Computed values

With r2SCAN+D3(BJ)-ATM, we obtain for an Au_Cu center in orthorhombic Cu₂ZnSiSe₄ (1 out of 8) a computed max. energy gap near EF of 0.891 eV and a computed HOMO-LUMO energy gap ΔEHL of 0.891 eV. In the lab, undoped Cu2ZnSiSe4 (wurtz-stannite, Pmn21) shows a band gap of 2.15 eV (indirect, E perpendicular to c, extrapolated to 0 K). With HSE06 hybrid DFT, we obtain for RbC₂N₂I₃ (Pmmn) a computed max. energy gap near EF of 4.012 eV and a computed HOMO-LUMO energy gap ΔEHL of 4.012 eV. With r2SCAN+D3(BJ)-ATM+SOC, we obtain for KAcCl₄ (P4/mmm) a computed max. energy gap near EF of 5.107 eV and a computed HOMO-LUMO energy gap ΔEHL of 5.107 eV. With optB88-vdW, we obtain for an Al_Sn center in PbSnTe₂ (Amm2) (1 out of 6) a computed max. energy gap near EF of 0.605 eV and a computed HOMO-LUMO energy gap ΔEHL of 0.000 eV. Calculations on N substituting for O (site 4 of 4) in GdBiO3 (Cm) (16.7% N) with GAM yield a computed max. energy gap near EF of 1.161 eV and a computed HOMO-LUMO energy gap ΔEHL of 0.696 eV. Experiment gives undoped GdBiO3 (fluorite-type cubic, Fm-3m) a band gap of 2.25 eV (powder, UV-Vis diffuse reflectance). With GW (G0W0 from HSE06), we obtain for SbSe₁₁Cl₆ (Cm) (dopants far apart) (remark: doubtful: the cells may differ in a second way, such as a distortion that only some of them made, so their differences needn't come from the stated change) a computed max. energy gap near EF of 1.211 eV and a computed HOMO-LUMO energy gap ΔEHL of 1.211 eV. Calculations on a S_O center (site 1 of 2) in Li₂H₄O₂BrI (Pmm2) (1 out of 8) with vdW-DF3-opt2 yield a computed max. energy gap near EF of 3.707 eV and a computed HOMO-LUMO energy gap ΔEHL of 3.707 eV. With SOGGA11, we obtain for an Y_Sc center in monoclinic wolframite ScNbO₄ (1 out of 4) a computed max. energy gap near EF of 3.680 eV and a computed HOMO-LUMO energy gap ΔEHL of 3.680 eV. When ScNbO4 (P2/c) is measured, the optical gap is 4.8 eV (from a fit with excitons, not a Tauc plot, at room temperature, by diffuse reflectance, on a powder).